{"compound": "KNaS", "space_group": "P63/mmc", "method": "HSE06", "remark": "doubtful: two programs disagree under PBEsol", "lattice constant c [Å]": 8.102}
{"compound": "trigonal BaSi2", "system": "(10-10)-plane biaxial strain: +0.75%", "method": "r2SCAN", "lattice constant c [Å]": 5.418, "density [g/cm³]": 4.148, "mean distance to the nearest neighbour [Å]": 2.736, "shortest distance from Ba to its first shell of neighbours [Å]": 3.323, "longest distance from Ba to its first shell of neighbours [Å]": 3.327, "strain normal to the (10-10) plane [%]": -0.459, "experimental value": "BaSi2 (high-pressure form, EuGe2 type, P-3m1): density 4.26 g/cm³; unstrained BaSi2 (P-3m1): a = 4.061, c = 5.293 Å (polycrystal, powder XRD)"}
{"compound": "Cu3AsTe4", "space_group": "No. 121", "system": "uniaxially strained by -2% along [100]", "method": "r2SCAN", "lattice constant c [Å]": 11.94, "density [g/cm³]": 6.107, "mean distance to the nearest neighbour [Å]": 2.557, "shortest distance from Cu to its first shell of neighbours [Å]": 2.534, "longest distance from Cu to its first shell of neighbours [Å]": 2.557, "mean transverse strain [%]": 0.769}
{"compound": "rutile IrO2", "system": "uniaxially strained by -2% along [100]", "method": "r2SCAN", "lattice constant c [Å]": 3.166, "density [g/cm³]": 11.74, "mean distance to the nearest neighbour [Å]": 1.956, "shortest distance from O to its first shell of neighbours [Å]": 1.956, "longest distance from O to its first shell of neighbours [Å]": 1.993, "mean transverse strain [%]": 0.843, "experimental value": "unstrained IrO2 (tetragonal, P42/mnm): a = 4.498, c = 3.154 Å, density 11.7 g/cm³ (298 K)"}